First-principles data

compound & space group & case & measured & theory & remark & result \\
\hline
WTlOBr$_4$ & No. 12 & biaxially strained by +0.8% in the (100) plane & - & HSE06 & - & density of states within about 0.2 eV of the Fermi energy 0.506 states/eV per atom \\
NbRh2Cu & Fm-3m & - & - & optB86b-vdW & - & ΔH$_f$ -0.34 eV atom⁻¹ \\
LiAgGa$_2$Se$_3$Te & No. 1 & - & - & LDA & doubtful: it includes the strain energy of another functional's geometry & ΔH$_f$ -0.57 eV atom⁻¹ \\
GaTe & No. 166 & uniaxial strain ∥ [11$\bar{2}$0]: +1.5% & - & LDA & - & density of states within about 0.2 eV of the Fermi energy 0.034 states/eV per atom; strain energy 1.377 meV/atom; uniaxial stress (+ tensile, − compressive) 0.964 GPa \\
LiZrPdGa & No. 216 & at the lattice parameters of LiZrPdAl & - & r²SCAN & - & avg. NN distance r$_{NN}$ 2.744 Å; Ga-site bond length averaged over the 8 nearest neighbours 2.744 Å \\
1T-SiTe$_2$ & - & - & - & r²SCAN+rVV10 & without LO-TO splitting & highest phonon wavenumber at q = 0 (without LO–TO splitting) 328 cm⁻¹ \\
PbSi$_2$CGe$_2$ & No. 156 & - & - & HSE06 & - & lowest ω$_{opt}$(Γ) (< 0 if imaginary) 61.62 cm⁻¹ \\
TaNi$_5$ & No. 216 & - & - & EAM (force field) & - & V/N 11.9 A^3/atom \\
CaCuGe & No. 129 & - & - & HSEsol & without LO-TO splitting & highest phonon wavenumber at q = 0 (without LO–TO splitting) 222 cm⁻¹ \\
VPd$_2$Ni & No. 123 & - & - & r²SCAN & - & V/N 13.3 A^3/atom \\
GeGaAsS & P3m1 & - & - & HSE06+D3(BJ) & doubtful & conduction-band effective mass 0.17 m₀ \\
Cs3LiBr4 & Pm-3m & - & - & r²SCAN & doubtful & hole effective mass m$_h$* harmonically averaged over directions 1.448 m₀ \\
CuAl & P4mm & - & CuAl (η, C2/m): density 5.31 g/cm³ & r²SCAN & - & mass density 5.684 g/cm³; avg. NN distance r$_{NN}$ 2.548 Å; unit cell dimension a 2.825 Å; cell length c 13.26 Å; Cu-site bond length averaged over the 12 nearest neighbours 2.641 Å \\
K$_2$CaMgAs$_2$ & No. 115 & - & - & PBEsol & doubtful & hole effective mass m$_h$* harmonically averaged over directions 2.121 m₀ \\
Cd4SnSe5 & Imm2 & - & - & r²SCAN & - & V/N 30.5 A^3/atom \\
Ra$_2$ZnSeO$_6$ & No. 225 & - & - & r²SCAN & - & unit cell dimension a 8.130 Å; mass density 8.560 g/cm³; avg. NN distance r$_{NN}$ 2.096 Å \\
Ta$_2$Se & No. 129 & biaxially strained by +2% in the (001) plane & unstrained Ta2Se (P4/nmm): a = 3.375, c = 9.832 Å (diffraction) & r²SCAN+D3(BJ) & - & unit cell dimension a 3.431 Å; cell length c 9.775 Å; mass density 12.72 g/cm³; avg. NN distance r$_{NN}$ 2.726 Å; shortest bond length from Se to its first coordination sphere 2.695 Å; d$_{max}$ from Se to its first coordination shell 2.788 Å \\
InGaAl2P4 & P-4m2 & - & - & vdW-DF3-opt2 & - & ΔH$_f$ -0.46 eV atom⁻¹ \\
L21 MnFe$_2$Ga & No. 225 & - & - & WC & not the ground state & density of states within about 0.2 eV of the Fermi energy 1.629 states/eV per atom; average band velocity magnitude at E$_F$ 1.455 10⁵ m/s; spin polarisation in the vicinity of the Fermi level 1.34 % \\
TiCo$_2$Al$_3$ & No. 123 & - & - & r²SCAN & - & density of states within about 0.2 eV of the Fermi energy 0.479 states/eV per atom; isotropically averaged Drude plasma energy 3.690 eV; intraband plasma frequency ω$_p$ (E ∥ ab) 3.694 eV; intraband plasma frequency ω$_p$ (E ∥ c) 3.683 eV; orientation-averaged ρλ product 15.09 10⁻¹⁶ Ω m²; resistivity–mean free path product in the basal plane 14.63 10⁻¹⁶ Ω m² \\
Li$_3$NbO$_4$ & No. 139 & biaxially strained by -1.5% in the (110) plane & - & PBEsol & doubtful & orientationally averaged electronic relative permittivity ε$_r$,∞ 4.965; n$_∞$ (orientational average) 2.228 \\
BeCdSe$_2$ & No. 31 & - & - & PBEsol & - & B$_0$ 61 GPa \\
rock-salt TiC & - & uniaxial strain ∥ [110]: +0.5% & unstrained TiC (Fm-3m): volume 10.13 Å³/atom (diffraction) & PBEsol & - & V/N 9.9 A^3/atom \\
ScSnTe & No. 129 & (001) plane strained biaxially by +1%, remaining dimensions unchanged & - & r²SCAN & - & density of states within about 0.2 eV of the Fermi energy 0.471 states/eV per atom; strain energy 2.767 meV/atom; average in-plane normal stress (+ tensile, − compressive) 1.649 GPa \\